DFT results

TiNbCo2Cu (Pmc21); SOGGA; volume 13.1 Å³/atom
tetragonal Al2GaY (No. 123); HSE06 hybrid DFT; volume 19.1 Å³/atom
tetragonal InLaO (No. 129); SevenNet-0 (machine-learned potential); volume 24.0 Å³/atom
Cu2CdSiS3Se (Cm); PET-OMat-S (machine-learned potential); volume 20.3 Å³/atom
tetragonal Co5CuTi4 (No. 123); DFT (PBEsol); volume 12.2 Å³/atom
hexagonal LaPdSi (No. 194); r2SCAN+rVV10+SOC; volume 22.3 Å³/atom
SrCaAg2F8 (I422); DFT (PBEsol); volume 14.4 Å³/atom
cubic HfIrMoZr (No. 216); r2SCAN meta-GGA; volume 17.7 Å³/atom
orthorhombic MnMoV2 (No. 51); HSE12; volume 12.8 Å³/atom
TaNb4CN4 (I4mm); DFT (PBEsol); volume 10.6 Å³/atom
tetragonal O4SiTi (No. 113); rigid-ion Morse (force field); volume 9.4 Å³/atom
L12 Rh3Ta (No. 221); MS1; volume 14.3 Å³/atom; vs expt.: volume = 14.38 Å³/atom (diffraction)
Hf2PdCu2 (P4/mbm); DFT (PBEsol); volume 15.9 Å³/atom
tetragonal AgGa3Ti4 (No. 123); SCAN+rVV10 (remark: doubtful: the cell may not be fully relaxed); volume 15.5 Å³/atom
rhombohedral ordered Mg0.75Hg0.25Te0.75Se0.25 (No. 160); DFT (PBEsol); volume 31.8 Å³/atom
cubic BaF2 (Fm-3m); PET-MAD-S 1.6 (machine-learned potential); volume 19.8 Å³/atom; vs expt.: volume = 19.86 Å³/atom (diffraction)